First-principles data

GeSb2S2Te2 [R-3m]; LDA (remark: doubtful); DOS near E$_F$ (about ±0.2 eV): 0.045 states/eV per atom
HfVO$_4$ [No. 31]; MACE-MPA-0 (machine-learned potential); Debye temperature from elastic constants: 364.0 K
cubic BaSnO$_3$; SCAN; cell volume per atom: 14.2 Å^3/atom [measured: volume = 13.87 Å³/atom (diffraction)]
TaSi3C2Ge2 [Pm]; SevenNet-l3i5 (machine-learned potential); cell volume per atom: 15.7 Å^3/atom
CdSnSe$_2$ [No. 99]; LDA; mean magnitude of the group velocity on the Fermi surface: 4.305 10⁵ m/s
SnSi$_2$O$_6$ [No. 5]; HSE06@PBE; theoretical energy band gap: 5.07 eV
InGaAlAs$_3$ [No. 156], (0001) in-plane biaxial strain of -1.5%; B3LYP; theoretical E$_g$ (direct): 1.006 eV
TaNbSb$_2$ [No. 44], (100) in-plane biaxial strain of +0.8%; PBEsol; maximum first-shell Nb–neighbour separation r$_{max}$: 2.780 Å; strain along the (100) plane normal: -1.009 %
cubic perovskite SrZrO$_3$, under 5 GPa pressure, Pm-3m starting geometry; r2SCANh; theoretical E$_g$ (direct): 5.134 eV
LuInGa$_2$O$_6$ [No. 146], (0001) in-plane biaxial strain of +0.8%; PBEsol+D3 (remark: doubtful); direction-averaged hole mass m$_h$ (harmonic mean): 3.024 m_0
BaSrCaMgSi$_2$O$_8$ [No. 156]; PBE; cell volume per atom: 13.2 Å^3/atom
Ag$_2$MnV$_3$O$_8$ [No. 159]; PBE+U; E$_{form}$: -1.87 eV per atom
Ga$_3$PAsSb [No. 44]; HSE06@PBE; theoretical E$_g$ (direct): 1.000 eV
ScIn2GaO6 [R3], +1.5% biaxial strain in the (0001) plane; PBE; a: 5.472 Å; lattice parameter c: 14.19 Å; calculated density: 5.963 g cm⁻³; mean NN distance: 2.065 Å; minimum first-shell distance around O: 2.002 Å; maximum first-shell O–neighbour separation r$_{max}$: 2.305 Å
CdZnO2 [R3m], -1% biaxial strain in the (0001) plane; PET-OMat-S (machine-learned potential); strain energy per atom: 1.447 meV atom⁻¹; avg. in-plane stress (+ = tension): -1.587 GPa
CuInGeSe$_4$ [No. 82], (001) in-plane biaxial strain of -2%; r²SCAN; cell volume per atom: 25.3 Å^3/atom